Computed values

HSE06 gives AcInN2 (Pnma) a calculated least direct gap of 1.51 eV and a density of 9.35 g/cm³.
HSE06 predicts that ZnSiP2 (Pna21) has a calculated least direct gap of 2.22 eV. In experiments on ZnSiP2 (chalcopyrite, I-42d), the smallest direct gap is 2.98 eV (A transition, pseudodirect material).
HSE06 gives LiAl5Sb5I (R3m) a calculated least direct gap of 1.53 eV.
HSE06 predicts that Ca2HfO4 (P-62m) has a calculated least direct gap of 4.76 eV.
HSE06 predicts that KAsF6 (R-3) has a calculated least direct gap of 8.15 eV.
HSE06 gives LiCuMgSiSe4 (I-4) a calculated least direct gap of 2.69 eV.
HSE06 gives PtSbSiS4Br3 (P-1) a calculated least direct gap of 2.33 eV.
HSE06 gives Ge2TeSe (R3m) a calculated least direct gap of 1.15 eV and a calculated band gap with spin-orbit coupling of 0.55 eV.
HSE06 predicts that Na2MoO4 (Fd-3m) has a calculated least direct gap of 6.00 eV. When it is measured, the optical gap is 4.57 eV (absorption edge from [F(R)hv]^2 plot, UV-Vis diffuse reflectance).
r2SCAN+U predicts that magnesiochromite (MgCr2O4) has a calculated least direct gap of 3.25 eV. As measured, MgCr2O4 (Fd-3m) has a band gap of 3.47 eV (nanostructure, UV-vis absorbance).
HSE06 gives NaBiO3 (P-31c) a calculated least direct gap of 2.84 eV, a calculated band gap with spin-orbit coupling of 2.80 eV, a density of 6.34 g/cm³ and an energy above competing phases of 17 meV/atom. As measured, NaBiO3 (R-3) has a band gap of 2.62 eV and a density of 6.5 g/cm³ (given as relative density).
HSE06 gives Na2ZnSe2 (Ibam) a calculated least direct gap of 2.94 eV and a calculated band gap with spin-orbit coupling of 2.81 eV. In the lab, Na2ZnSe2 (Ibam) shows a band gap of 2.9 eV (powder, diffuse reflectance).
HSE06+D3 predicts that AgCuP2N4 (I-4) has a calculated least direct gap of 4.17 eV, a calculated band gap with spin-orbit coupling of 3.63 eV, a density of 5.96 g/cm³ and an energy above competing phases of 88 meV/atom.
HSEsol gives Ge2SiO6 (P42/mnm) a calculated least direct gap of 5.04 eV, a density of 5.79 g/cm³ and an energy above competing phases of 43 meV/atom.
HSE06 gives CsIn3Br6 (Pnnm) a calculated least direct gap of 2.53 eV.
HSE06 gives Zn(N3)2 (C2) a calculated least direct gap of 4.87 eV.
HSE06 predicts that Ca6Sn2O (Fm-3m) has a calculated least direct gap of 0.79 eV and a calculated band gap with spin-orbit coupling of 0.64 eV.
HSE06 predicts that Al12O17 (P63/mmc) has a calculated least direct gap of 4.53 eV.
HSE06 gives Be3CrO6 (P-421m) a calculated least direct gap of 4.06 eV.
HSE06 predicts that CrB6O12 (R-3) has a calculated least direct gap of 2.49 eV.
HSE06 predicts that RbZn2VMoO8 (P21/c) has a calculated least direct gap of 4.38 eV.
HSE06 gives Ba3SnO4 (Pmn21) a calculated least direct gap of 3.60 eV, a calculated band gap with spin-orbit coupling of 2.90 eV, a density of 6.11 g/cm³ and an energy above competing phases of 75 meV/atom.
HSE06 predicts that Tl2CdTiTe4 (I-42m) has a calculated least direct gap of 1.64 eV and a calculated band gap with spin-orbit coupling of 1.15 eV.
r2SCAN predicts that NaCdZn2GaSe4S (P212121) has a calculated least direct gap of 1.76 eV.